First-principles data

DFT-PBEsol predicts that InAgO (Cmme) has a mass density of 7.400 g/cm^3, a mean nearest-neighbour (NN) spacing of 2.154 Å, a unit-cell edge length a of 6.899 Å and a mean bond length between the Ag site and its 2 nearest neighbours of 2.107 Å. DFT-PBEsol gives GeSc₂Se₂Te₂ (I4̄m2) (uniaxial strain ε = +2% along [100]) (remark: doubtful: the gap is so narrow that the bands may be crossed or inverted) a theoretical VBM–CBM gap of 0.1 eV. DFT-PBEsol predicts that TiWO5 (Pmn21) (+1% biaxial strain in the (001) plane, other dimensions held) has a strain-induced change in total energy of 2.548 meV per atom and a ⟨σ_∥⟩ (tension positive) of 3.469 GPa. vdW-DF gives WMoGeSi₃ (Amm2) a ΔE_f of -0.1 eV atom⁻¹. PBE+D3(BJ) predicts that Janus PtSSe has a unit-cell edge length a of 3.677 Å, a lattice parameter c of 4.702 Å, a mass density of 9.231 g/cm^3, a mean nearest-neighbour (NN) spacing of 2.450 Å, a shortest center-to-vertex distance in the Pt coordination polyhedron of 2.428 Å and a maximum distance from Pt to its first-shell neighbors of 2.496 Å. DFT (LDA) predicts that CoPt₂Ni (Cmmm) (+2% equibiaxial strain in (010)) has a net magnetization of 0.8 μ_B/atom. PW91 gives MgFe3Se4 (P-4m2) (spins alternating (110) planes) a net magnetization of 0.0 μ_B/atom. DFT-PBE predicts that ScTaAs₂Cl₂ (P2/m) (remark: doubtful: it includes the strain energy of another functional's geometry) has a ΔE_f of -0.7 eV atom⁻¹. DFT (LDA) predicts that CSi₅N₈ (F4̄3m) has an electron effective mass m* of 0.51 mₑ. In experiments on CdTe (F-43m), the shear modulus is 14.2 GPa and the Young's modulus is 38.4 GPa. BLYP gives wurtzite cadmium telluride a Hill-averaged shear modulus G_H of 12.44 GPa, an E_Hill of 33.01 GPa, a second-order elastic constant C11 of 48.32 GPa, a second-order elastic constant C12 of 25.24 GPa and a second-order elastic constant C13 of 19.90 GPa. DFT (r2SCAN) gives Sr₂TiSnO₆ (P4/mmm) (33% unlike-species pairs, P4/mmm ordering) (remark: doubtful: it includes the strain energy of another functional's geometry) a ΔE relative to the Fm3̄m configuration of 8.360 meV per atom. Experimentally, Au3In (Pmmn) has a = 4.746, b = 5.864, c = 5.168 Å (diffraction, on the paper's own axes). DFT-PBEsol predicts that ε-Au₃In (uniaxial strain ε = +2.4% along [100]) has a unit-cell edge length a of 4.819 Å, a b lattice parameter of 5.809 Å, a lattice parameter c of 5.128 Å, a mass density of 16.32 g/cm^3, a mean nearest-neighbour (NN) spacing of 2.897 Å and a shortest center-to-vertex distance in the In coordination polyhedron of 2.905 Å. DFT-PBE predicts that HoMn6Zn2Sn4 (P6/mmm) has a unit-cell edge length a of 5.363 Å and a lattice parameter c of 8.925 Å. MS2 predicts that a 2D slab of CrSBr (chromium sulfide bromide) (ΔL/L_0 = +2.4% along the in-plane direction orthogonal to a shortest lattice vector, other dimensions clamped) has a net magnetization of 1.0 μ_B/atom. SevenNet-l3i5 (machine-learned potential) predicts that Fe₃TeO₆ (R3) has a second-order elastic constant C44 of 22.52 GPa, a ν_VRH of 0.343, a speed of sound (longitudinal, polycrystalline) of 4.806 km s⁻¹, a S-wave velocity of the polycrystalline material of 2.347 km s⁻¹ and a θ_D from elastic constants of 346.3 K. Measurements on AlCo (Pm-3m) find a Debye temperature of 630 K (calorimetric, adiabatic low-temperature calorimetry). DFT-PBEsol predicts that B2 AlCo (Pm3̄m) has a ν_VRH of 0.246, a speed of sound (longitudinal, polycrystalline) of 7.458 km s⁻¹, a S-wave velocity of the polycrystalline material of 4.329 km s⁻¹ and a θ_D from elastic constants of 638.4 K. DFT (r2SCAN) gives Sn₂Ge₃SSe₄ (Cm) (-0.5% equibiaxial strain in (001)) a volume per atom of 25 A^3/atom. DFT (r2SCAN) predicts that Li₈VO₆ (R3̄) has a theoretical VBM–CBM gap of 0.0 eV. DFT (r2SCAN) gives InGaP₂ (R3m) (at the lattice parameters of InGaAs₂) a Hill-averaged shear modulus G_H of 38.00 GPa, an E_Hill of 88.39 GPa, a second-order elastic constant C11 of 96.11 GPa, a second-order elastic constant C12 of 18.69 GPa and a second-order elastic constant C13 of 13.01 GPa. DFT-PBEsol gives W3Mo2Si10 (Fmmm) (+3% uniaxial strain along [100]) a unit-cell edge length a of 4.661 Å, a b lattice parameter of 7.787 Å, a lattice parameter c of 22.55 Å, a mass density of 8.311 g/cm^3, a mean nearest-neighbour (NN) spacing of 2.578 Å and a shortest center-to-vertex distance in the Mo coordination polyhedron of 2.587 Å. SevenNet-l3i5 (machine-learned potential) predicts that La₃TiO₆ (P6̄2m) has a volume per atom of 21 A^3/atom. DFT (r2SCAN) gives a 2D slab of Sn₂S₃Se (remark: doubtful) an ionization energy of 6.8 eV. Measurements on InN (P63mc) find a volume of 15.39 Å³/atom (diffraction). DFT-PBEsol predicts that InN (indium nitride) has a volume per atom of 16 A^3/atom. DFT-PBEsol gives Sr₂ScNbO₆ (Amm2) (-3% equibiaxial strain in (010)) a unit-cell edge length a of 7.822 Å, a b lattice parameter of 5.850 Å, a lattice parameter c of 5.575 Å, a mass density of 5.326 g/cm^3, a mean nearest-neighbour (NN) spacing of 2.070 Å and a shortest center-to-vertex distance in the O coordination polyhedron of 1.892 Å.